DFT results

Formula	Symmetry	System	Method	Remark	Result	experiment
InTe	P6_3/mmc	-	PBE+D3(BJ)	-	computed band gap 0.24 eV	InTe (P63/mmc): band gap = 1.8 eV (film, 2 layers, scanning tunnelling spectroscopy)
wurtzite MgO	-	-	HSE06@PBE	-	computed band gap 5.15 eV	MgO (cubic, Fm-3m): band gap = 7.5 eV
AlTi (100)	P4/nmm	slab thickness = 8.4 Å	EAM (force field)	-	E_surf 1.27 J/m^2	-
MgAl2	-	(0001) film, about 7 Å thick ({111} on the underlying cubic axes), with Cd for the outermost Al	GGA-PBEsol	doubtful	average DOS within approximately ±0.2 eV of the Fermi level 0.353 states/eV per atom	-
Si5C4Ge	Imm2	-	MACE-MPA-0 (machine-learned potential)	-	polycrystalline shear modulus in the Voigt-Reuss-Hill approximation 96.24 GPa; Hill-averaged Young's modulus 244.6 GPa; Poisson's ratio (Hill) 0.271; estimated Vickers hardness (empirical correlation) 14.53 GPa	-
Pb3S2Se	I4/mmm	neutral Se vacancy, 30-atom cell	PBE0@PBE	doubtful	computed largest spacing between adjacent energy levels near the Fermi level 1.113 eV	-
Au3Zn	Pm-3m	(111) surface, 11.6 Å film	GGA-PBEsol	doubtful: the k-mesh, or the interpolation on it, may be too coarse	average DOS within approximately ±0.2 eV of the Fermi level 0.437 states/eV per atom	-
Sn2GeSi5	Pm	Si(i)^×, 32-atom cell, μ_i = μ_i(pure element)	GGA-PBE	doubtful: it includes the strain energy of another functional's geometry	energy of formation 2.88 eV	-
CaN2 (100)	I4/mmm	slab thickness = 9.0 Å	GGA-PBE	-	E_surf 0.54 J/m^2	-
In2Si2O7	C2/m	-	LDA	-	computed band gap 3.03 eV	-
MoNbS4	Cm	two-dimensional (2D) nanosheet, N = 2 layers	GGA-PBE	-	average DOS within approximately ±0.2 eV of the Fermi level 0.491 states/eV per atom	-
TaZrCN	R3m	-	GGA-PBE	-	V/N 11.7 A^3/atom	-
ScIr3	-	(111) film, about 9 Å thick, with Ti for the outermost Sc	GGA-PBE	-	work function φ 4.89 eV	-
SnTi2O6	C222	-	GGA-PBE	-	V/N 21.4 A^3/atom	-
NbTaHfC3	Imm2	-	PET-MAD-S 1.6 (machine-learned potential)	-	enthalpy of formation -0.87 eV per atom	-
ZrHfCl8	P2	-	LDA	-	V/N 24.7 A^3/atom	-
FeMnB2 (010)	Pmc2_1	slab thickness = 4.0 Å	GGA-PBEsol	-	mean nearest-neighbor separation 1.869 Å; z_max − z_min of the slab's atomic positions 2.875 Å; minimum interatomic distance 1.681 Å	-
rock salt CaTe (001)	-	slab thickness = 12.6 Å	r²SCAN	-	valence band maximum below the vacuum level 4.89 eV	-
CoNiSi4	C2/m	(100) surface, 12.3 Å film	GGA-PBE	doubtful: it includes the strain energy of another functional's geometry	E_surf 1.34 J/m^2	-
AgAl	P-6m2	-	LDA (VWN)	-	average DOS within approximately ±0.4 eV of the Fermi level 0.282 states/eV per atom	-
GeSi3O8	P-4	As(O) (next to 2 Si), substitution level 1/16	GGA-PBEsol	-	unit cell dimension c 7.517 Å; average distance from the dopant site to its 2 nearest neighbors 2.325 Å; ΔV/V (per-atom volumes) 5.200 %	-
Na2S (110)	Fm-3m	slab thickness = 6.8 Å	LDA	-	valence band maximum below the vacuum level 4.72 eV	-
IrO2	-	(001) thin film, ~10 Å thick, outermost Ir replaced by Sn	GGA-PBEsol	-	average DOS within approximately ±0.2 eV of the Fermi level 0.491 states/eV per atom	-
MoP4	C2/c	(001) surface, 10.8 Å film	GGA-PBEsol	-	average DOS within approximately ±0.2 eV of the Fermi level 0.302 states/eV per atom	-